First-principles data

Formula  Symmetry  Functional  Volume [Å³ per atom]  expt.
YAlC  Cmcm  r2SCAN meta-GGA  16  -
Ca-Cu-In compound Ca2CuIn3  Cm, #8  r2SCAN meta-GGA  25  -
Sr-Au compound SrAu5  P6/mmm, #191  r²SCAN+rVV10  21  volume 21.10 Å³/atom (diffraction)
scandium copper germanide (Sc3Cu4Ge4)  Immm, #71  r2SCAN meta-GGA  16  -
afwillite (Ca3Si2O6(OH)2·2H2O)  -  r²SCAN+rVV10  10  volume 10.23 Å³/atom (diffraction)
Zn2SiSe4  I-4, #82  r2SCAN meta-GGA  23  -
pyrochlore Pt2In2O7  -  r2SCAN meta-GGA  11  -
strontium calcium oxide (SrCa2O3)  P-3m1, #164  r2SCAN meta-GGA  15  -
CsCl-type YZn  -  MS2  22  volume 22.56 Å³/atom (diffraction)
yttrium zirconium nitride (Y4ZrN5)  I4/mmm, #139  r2SCAN meta-GGA  14  -
Pr-Au-Zn compound PrAuZn  Pnma, #62  r²SCAN+rVV10  22  -
KFeCl4  Pnna  r²SCAN+U+rVV10  28  KFeCl4 (P21): volume 29.37 Å³/atom (293 K, diffraction)
PtSbTe  Pbca, #61  r²SCAN+rVV10  24  -
rhombohedral Ir3Te8  -  r²SCAN+rVV10  24  -
titanium molybdenum carbide (Ti4MoC4)  I4/m, #87  DFT (PBEsol)  11  -
thallium samarium tungsten oxide (TlSmW2O8)  C2/c, #15  r2SCAN meta-GGA  14  volume 13.82 Å³/atom (diffraction)
ordered Mg0.5Zn0.5Se0.5S0.5  R3m, #160  r2SCAN meta-GGA  23  -
yttrium beryllium bromide (Y4BeBr5)  C2/m, #12  r²SCAN+rVV10  28  -
CaPd5P2  Immm  r2SCAN meta-GGA  16  -
yttrium magnesium selenide (Y2MgSe4)  Fd-3m, #227  r²SCAN+rVV10  28  -
Y2W2O7  Cm  r²SCAN+rVV10  12  -
Ce-Fe-Ga compound CeFe6Ga6  Immm, #71  r2SCAN meta-GGA  15  -
Hf2AlSi  Amm2  r2SCAN meta-GGA  18  -
bismuth scandium gallium oxide (Bi17Sc6GaO36)  P1, #1  r²SCANh  16  -